{"compound": "KMnTe2", "space_group": "No. 119", "method": "DFT-PBEsol", "frequency of the lowest Γ-point optical mode (negative values denote imaginary frequencies) [cm⁻¹]": 50.96}
{"compound": "HgCd4SSe4", "space_group": "No. 160", "method": "optB88-vdW", "ΔHf [eV atom⁻¹]": -0.58}
{"compound": "Mo2IrSi3", "space_group": "P4/mmm", "system": "+2% biaxial strain in the (110) plane", "method": "DFT-r2SCAN", "frequency of the lowest Γ-point optical mode (negative values denote imaginary frequencies) [cm⁻¹]": 41.03}
{"compound": "strontium dioxide", "space_group": "No. 71", "method": "r2SCAN+D4", "calculated band gap [eV]": 2.76}
{"compound": "MnPd2PtO6", "space_group": "No. 65", "method": "TASK", "D(E) averaged from about 0.2 eV below to about 0.2 eV above EF [states/eV per atom]": 0.298, "spin polarization near the Fermi level [%]": 8.42, "maximum local spin moment [μ_B]": 4.456}
{"compound": "ScAgCuGa", "space_group": "F-43m", "method": "r2SCAN+rVV10", "D(E) averaged from about 0.2 eV below to about 0.2 eV above EF [states/eV per atom]": 0.330, "⟨vF⟩ [10⁵ m/s]": 6.398}
{"compound": "Sn2Si3Ge3", "space_group": "No. 8", "method": "DFT-PBEsol", "shear modulus (VRH average) [GPa]": 43.46, "Young's modulus E in the Hill approximation [GPa]": 107.4, "frequency of the highest optical mode at Γ in the computed cell [cm⁻¹]": 456.9, "excess enthalpy over a mechanical mixture of Cm SnSi3 and Cm SnGe3 [meV/atom]": -4.695, "Poisson's ratio (Voigt–Reuss–Hill average)": 0.235, "hardness (Vickers, empirical estimate) [GPa]": 6.563}
{"compound": "MgCuO2", "space_group": "Cmme", "system": "-3% uniaxial strain along [010]", "method": "DFT-PBEsol", "frequency of the lowest Γ-point optical mode (negative values denote imaginary frequencies) [cm⁻¹]": 135.2}
{"compound": "Ba4CaTe5", "space_group": "I4/mmm", "system": "+0.8% biaxial strain in the (110) plane", "method": "rev-vdW-DF2", "V/N [Å3/atom]": 42.0}
{"compound": "Ta3Hg", "space_group": "Pm-3n", "method": "rev-vdW-DF2", "V/N [Å3/atom]": 18.3}
{"compound": "indium(II) telluride", "space_group": "No. 160", "method": "r2SCAN+D4", "V/N [Å3/atom]": 36.3, "experiment": "InTe (Fm-3m): volume 29.22 Å³/atom (diffraction)"}
{"compound": "zinc telluride", "space_group": "No. 181", "system": "-1.6% [1-100] uniaxial strain", "method": "DFT-r2SCAN", "calculated band gap [eV]": 1.09, "experiment": "unstrained ZnTe (phase not stated): band gap 2.37 eV (80 K, direct)"}
{"compound": "AlB7N8", "space_group": "No. 156", "system": "biaxially strained by +1% in the (0001) plane, cell otherwise fixed", "method": "DFT-PBEsol", "ΔE vs. the undeformed cell [meV/atom]": 3.403, "mean in-plane stress (negative in compression) [GPa]": 8.799}
{"compound": "Y3Fe2Hg", "space_group": "No. 123", "method": "HISS", "remark": "not the ground state", "D(E) averaged from about 0.2 eV below to about 0.2 eV above EF [states/eV per atom]": 0.418, "spin polarization near the Fermi level [%]": 14.08, "maximum local spin moment [μ_B]": 3.521}
{"compound": "TiFeCoGa", "space_group": "F-43m", "system": "on the lattice of TiFeCoAl", "method": "DFT-r2SCAN", "average nearest-neighbor distance [Å]": 2.495, "average distance from the Ga site to its 8 nearest neighbors [Å]": 2.495}
{"compound": "Hf2Sn2PtS10", "space_group": "No. 164", "method": "rVV10", "frequency of the lowest Γ-point optical mode (negative values denote imaginary frequencies) [cm⁻¹]": 15.09}